Calculated properties

| Crystal | Symmetry | System | Theory | Result | experimental value |
|---|---|---|---|---|---|
| MgZnSe2 | P3m1 | -1% biaxial strain in the (0001) plane | PBEsol | length of lattice vector a 4.040 Å; lattice parameter c 6.759 Å; calculated density 4.304 g cm⁻³; avg. NN distance rNN 2.464 Å; minimum first-shell coordination distance d_min of Mg 2.517 Å; distance from magnesium to the furthest atom in its first coordination sphere 2.578 Å | - |
| K3As | No. 194 | - | PBEsol | length of lattice vector a 5.756 Å; lattice parameter c 10.20 Å; calculated density 2.182 g cm⁻³; avg. NN distance rNN 3.343 Å | a = 5.79, c = 10.24 Å (DO18), density 2.14 g/cm³ (hexagonal, calculated from crystal structure) |
| cubic SrF2 | Fm-3m | at 5 GPa | PBEsol | length of lattice vector a 5.638 Å; calculated density 4.656 g cm⁻³; avg. NN distance rNN 2.441 Å; minimum first-shell coordination distance d_min of F 2.441 Å; distance from fluorine to the furthest atom in its first coordination sphere 2.441 Å; relative volume variation -5.781 % | SrF2 (Fm-3m) at ambient pressure: a = 5.8 Å, density 4.24 g/cm³ (theoretical full density) |
| tetragonal ZnF2 | - | at 3 GPa | PBEsol | length of lattice vector a 4.668 Å; lattice parameter c 3.117 Å; calculated density 5.056 g cm⁻³; avg. NN distance rNN 2.002 Å; minimum first-shell coordination distance d_min of F 2.002 Å; distance from fluorine to the furthest atom in its first coordination sphere 2.029 Å | ZnF2 (rutile, P42/mnm) at ambient pressure: a = 4.7, c = 3.13 Å; ZnF2 (tetragonal, P42/mnm) at ambient pressure: density 4.9 g/cm³ |
| zircon (ZrSiO4) | - | at 20 GPa | PBEsol | length of lattice vector a 6.432 Å; lattice parameter c 5.873 Å; calculated density 5.011 g cm⁻³; avg. NN distance rNN 1.678 Å; minimum first-shell coordination distance d_min of Si 1.603 Å; distance from silicon to the furthest atom in its first coordination sphere 1.603 Å | ZrSiO4 (zircon, I41/amd) at ambient pressure: a = 6.59, c = 5.94 Å, density 4.7 g/cm³ (mineral) |
| B1 NaH | - | - | PBEsol | length of lattice vector a 4.791 Å; calculated density 1.450 g cm⁻³; avg. NN distance rNN 2.395 Å; average distance d_avg from H to the 6 nearest atoms 2.395 Å | a = 4.89 Å (rock salt), density 1.38 g/cm³ (rock salt, direct determination) |
| cubic ScN | - | - | PBEsol | length of lattice vector a 4.466 Å; calculated density 4.397 g cm⁻³; avg. NN distance rNN 2.233 Å; minimum first-shell coordination distance d_min of N 2.233 Å; distance from nitrogen to the furthest atom in its first coordination sphere 2.233 Å | a = 4.501 Å (rock-salt, relaxed), density 4.21 g/cm³ (cubic, theoretical (fully dense) density) |
| CsAu | Pm-3m | - | PBEsol | length of lattice vector a 4.150 Å; calculated density 7.665 g cm⁻³; avg. NN distance rNN 3.594 Å; minimum first-shell coordination distance d_min of Cs 3.594 Å; distance from cesium to the furthest atom in its first coordination sphere 3.594 Å | a = 4.258 Å (293 K, diffraction), density 7.065 g/cm³ (CsCl type) |
| rutile SnO2 | No. 136 | -1% biaxial strain in the (001) plane | PBEsol | length of lattice vector a 4.723 Å; lattice parameter c 3.237 Å; calculated density 6.932 g cm⁻³; avg. NN distance rNN 2.047 Å; minimum first-shell coordination distance d_min of O 2.047 Å; distance from oxygen to the furthest atom in its first coordination sphere 2.072 Å | unstrained SnO2 (rutile, P42/mnm): a = 4.737, c = 3.186 Å (low temperature); unstrained SnO2 (tetragonal, P42/mnm): density 6.85 g/cm³ (298 K) |
| zinc-blende SnGe | - | - | r2SCAN | length of lattice vector a 6.128 Å; calculated density 5.523 g cm⁻³; avg. NN distance rNN 2.653 Å; minimum first-shell coordination distance d_min of Sn 2.653 Å; distance from tin to the furthest atom in its first coordination sphere 2.653 Å | - |
| HfTi3CN3 | No. 99 | - | PBEsol | length of lattice vector a 3.053 Å; lattice parameter c 8.655 Å; calculated density 7.744 g cm⁻³; avg. NN distance rNN 2.094 Å | - |
| RbO3I | No. 160 | - | PBEsol | length of lattice vector a 6.298 Å; lattice parameter c 7.794 Å; calculated density 4.844 g cm⁻³; avg. NN distance rNN 2.077 Å; average distance d_avg from I to the 3 nearest atoms 1.835 Å | a = 4.52 Å (perovskite, pseudocubic one-formula cell), density 4.56 g/cm³ |
| beta-Sn | I41/amd | +3% biaxial strain in the (001) plane | PBEsol | length of lattice vector a 6.000 Å; lattice parameter c 3.111 Å; calculated density 7.040 g cm⁻³; avg. NN distance rNN 3.099 Å; minimum first-shell coordination distance d_min of Sn 3.099 Å; distance from tin to the furthest atom in its first coordination sphere 3.111 Å | unstrained Sn (beta, tetragonal, I41/amd): a = 5.831, c = 3.182 Å; unstrained Sn (β (white), I41/amd): density 7.29 g/cm³ (293 K) |
| rock-salt BaO | No. 225 | at 6 GPa | PBEsol | length of lattice vector a 5.370 Å; calculated density 6.578 g cm⁻³; avg. NN distance rNN 2.685 Å; minimum first-shell coordination distance d_min of Ba 2.685 Å; distance from barium to the furthest atom in its first coordination sphere 2.685 Å; relative volume variation -6.383 % | BaO (Fm-3m) at ambient pressure: density 5.992 g/cm³; BaO (rock salt, Fm-3m) at ambient pressure: a = 5.53 Å |
| KH | Fm-3m | - | PBEsol | length of lattice vector a 5.604 Å; calculated density 1.514 g cm⁻³; avg. NN distance rNN 2.802 Å | a = 5.7 Å (B1), density 1.43 g/cm³ (rock salt, X-ray density) |
| rock-salt SrO | - | at 6 GPa | PBEsol | length of lattice vector a 5.039 Å; calculated density 5.380 g cm⁻³; avg. NN distance rNN 2.519 Å; minimum first-shell coordination distance d_min of O 2.519 Å; distance from oxygen to the furthest atom in its first coordination sphere 2.519 Å; relative volume variation -5.469 % | SrO (Fm-3m) at ambient pressure: a = 5.16 Å (powder, X-ray diffraction); SrO (cubic, Fm-3m) at ambient pressure: density 5.1 g/cm³ (298 K) |